## ScNi [Pm-3m, no. 221]
RPBE results
lattice parameter a: 3.203 angstrom
experimental value: a = 3.171 Å (polycrystal, X-ray diffraction)

## Ba2GaSe4 [P21/c, no. 14]
rev-vdW-DF2 results
mean atomic volume: 30.4 Å3/atom